| Compound | Symmetry | Functional | Magnetic moment [μB/atom] | measured |
|---|---|---|---|---|
| Sc$_2$Rh$_5$BeB$_2$ | P4/mbm | r²SCAN | 0.0 | - |
| MnTe$_2$ | Pa-3 | PBE | 0.0 | - |
| NaFeO$_2$ | C2/c | r²SCAN+U | 0.0 | NaFeO2 (R-3m): saturation moment per atom 1.25 μB (in a saturating field, pulsed-field magnetization to 25 T) |
| Tl2OsBr6 | I4/m | r²SCAN | 0.0 | - |
| KGdPdO3 | C2/m | r²SCAN | 0.0 | - |
| TiVSi | Pnma | PBE | 0.0 | - |
| InCrBr3 | C2/c | r²SCAN+rVV10 | 0.0 | - |
| ThIrH5 | Pmc21 | r²SCAN | 0.0 | - |